Calculated properties

[DSH] wurtzite indium phosphide (space group P6_3mc), (11-20) biaxial strain, ε_∥ = -2.4%, ε_⊥ = 0: calculated band gap = 1.7 eV [expt.: InP (P63mc): band gap = 1.42 eV (nanostructure, 300 K, photoluminescence)]
[DFT-PBEsol] CsYTe2 (space group R3m): lowest optical phonon at the zone centre (negative if imaginary) = 53.67 cm⁻¹, mean electronic relative permittivity = 6.857, long-wavelength refractive index (mean over directions) = 2.619
[DFT-PBEsol] NiCo2SiGe (space group P-6m2): resistivity at 300 K = 15 μΩ cm
[DFT (LDA)] LaYAgZn (space group P4mm): density of states within about 0.2 eV of the Fermi level = 0.999 states/eV per atom, mean Fermi velocity = 2.662 10⁵ m/s
[DFT-r2SCAN] Al3BP3Sb (space group P3m1) (remark: without LO-TO splitting): top optical phonon = 569 cm⁻¹
[SevenNet-0 (machine-learned potential)] InSbO3 (space group R3m): shear modulus (Hill average) = 18.19 GPa, Young's modulus (Hill average) = 49.97 GPa, elastic constant C11 = 129.6 GPa, elastic constant C12 = 85.65 GPa, elastic constant C13 = 30.04 GPa, elastic constant C33 = 82.23 GPa
[rev-vdW-DF2] TiTaSb (space group I4/mmm): density of states within about 0.2 eV of the Fermi level = 0.644 states/eV per atom
[DFT-r2SCAN] ZrPd2Zn3 (space group P4mm) (remark: without LO-TO splitting): top optical phonon = 196 cm⁻¹
[PBEsol+D3] BaAg2SnS2Te2 (space group C2) (remark: doubtful: it relaxed to a cell whose proportions differ from the given one's by over 8%): volume = 26 Å³ per atom
[DFT-r2SCAN] Sb4AlN5 (space group R3m), lattice fixed to that of In4AlN5: lowest optical phonon at the zone centre (negative if imaginary) = -39.71 cm⁻¹
[PET-OMAD-S (machine-learned potential)] CaMg2Bi2 (space group P-3m1), -0.75% biaxial strain in the (0001) plane: volume = 29 Å³ per atom [expt.: unstrained CaMg2Bi2 (P-3m1): volume = 29.57 Å³/atom (173 K, diffraction)]
[DFT-r2SCAN] Fe2CoSi (space group I-4m2): density of states within about 0.4 eV of the Fermi level = 0.523 states/eV per atom, spin polarisation near the Fermi level = -5.15 %, largest spin moment on one atom = 2.826 μB